Calculated properties

| Crystal | Symmetry | System | Theory | Remark | Result | lab value |
|---|---|---|---|---|---|---|
| orthorhombic Pt₅ZnGa₂ | Cmmm, orthorhombic | - | r2SCAN | - | bulk modulus B 218 GPa | - |
| rhombohedral Ca₂Hf₇O₁₆ | R3̄, rhombohedral | - | r2SCAN | - | r2SCAN electronic dielectric constant 4.23 | - |
| tetragonal ordered ZnSe₀.₂S₀.₈ | I4̄m2, tetragonal | - | a calculation of effective masses (r2SCAN on HSE06's structure, without spin-orbit coupling) | - | absolute CBM offset between spin channels 0.00 eV; splitting between the lowest and next conduction bands at the conduction band minimum 1.39 eV; minimum splitting between the top two valence bands near the VBM 0.00 eV; minimum eigenvalue of the hole effective-mass tensor 0.68 m₀; highest hole effective mass in any crystal direction 1.24 m₀; splitting between the spin-up and spin-down valence band maxima 0.00 eV | - |
| cubic Ge₃Sb₄O₁₂ | I4̄3d, cubic | (110) surface plane | r2SCAN | - | γ_surf 0.7 J m-2 | - |
| monoclinic VO₂ (vanadium(IV) oxide) | C2, monoclinic | (601̄) surface plane | r2SCAN | - | γ_surf 0.9 J m-2 | - |
| monoclinic Tb₂FeSi₂ | C2/m, monoclinic | - | r2SCAN+rVV10 | 4f moments left out | largest local moment 2.40 μB; μ_0M 0.00 T; magnitude of the spin polarization at the Fermi level 0.00 %; E(lowest non-FM order) − E(FM) -75 meV per magnetic atom | - |
| monoclinic Sc₃₁SbO₃₂(O₂)₁₆ | Cm, monoclinic | - | HSE06 | - | calculated fundamental gap including spin–orbit effects 3.63 eV | - |
| cubic Er₄PdHg | F4̄3m, cubic | - | r2SCAN+rVV10 | 4f moments left out | magnetic moment per atom 0.0 μB per atom | - |
| cubic MoMn₃Ni₁₂ | Im3̄m, cubic | - | r2SCAN | - | volume 11 A^3/atom | - |
| CuAu-I-type MnPd | - | (101) surface plane | RPBE | - | non-dissociative O₂ adsorption energy with the RPBE functional -1.35 eV | - |
| rhombohedral Hg₃TiO₂F₆ | R3̄m, rhombohedral | - | HSE06+D3 | - | calculated E_g 2.6 eV | - |
| tetragonal KCdAs | P4/nmm, tetragonal | - | a fit to the RPA's screening (on r2SCAN's bands) | - | inverse screening radius 1.16 Å⁻¹ | - |
| orthorhombic Mg₂Ag₅Al | Pbam, orthorhombic | - | r2SCAN | - | bulk modulus B 89 GPa | - |
| YAgO2 | R-3m | - | r2SCAN | - | calculated E_g 2.9 eV | - |
| Nb2MoB2 | P4/mbm | (110) surface | r2SCAN | - | γ_surf 3.5 J m-2 | - |
| Cs10As2S8ICl3 | Cm | (100) surface | r2SCAN | perhaps lowered by a distortion | γ_surf 0.2 J m-2 | - |
| cubic Bi₁₂SnO₂₀ | I23, cubic | Cr_Bi defect | r2SCAN, against HSE06's band edges | - | donor ionization energy ΔE_D from the conduction band edge 1.66 eV; acceptor transition level relative to the valence band maximum 2.81 eV; deepest defect level measured from the nearest band edge 1.66 eV; defect emission peak energy 0.69 eV; classical carrier capture barrier ΔE_b 0.10 eV | - |
| orthorhombic Nb₂PdSn | Immm, orthorhombic | - | r2SCAN | - | bulk modulus B 174 GPa | - |
| hexagonal Ti₆Si₂B | P6̄2m, hexagonal | - | PBEsol | - | volume 14 A^3/atom | volume 14.86 Å³/atom (diffraction) |
| tetragonal CuZn₂GaTe₄ | I4̄2m, tetragonal | Mg_Ga defect | a hydrogen-like model (on r2SCAN's band mass) | a hydrogen-like estimate | acceptor transition level relative to the valence band maximum 0.04 eV; deepest defect level measured from the nearest band edge 0.04 eV | - |
| ZrWSi | Pnma | - | PBEsol, from the Fermi surface | - | mean intraband plasma frequency 3.26 eV | - |
| AuS2Br | C2221 | (010) surface | r2SCAN+rVV10 | - | γ_surf 0.1 J m-2 | - |
| wurtzite GaN | P63mc | interstitial Ca | a hydrogen-like model (on r2SCAN's band mass) | a hydrogen-like estimate | DD-RSH-CAM donor ionization energy 0.03 eV; deepest defect level from the nearest band edge (DD-RSH-CAM) 0.11 eV | - |
| Zn2TeS | Cm | - | r2SCAN | - | mass per unit volume 5.08 g/cm³; E_compound − E_competing phases 50 meV/atom; cohesive energy (E_coh) 2.77 eV per atom | - |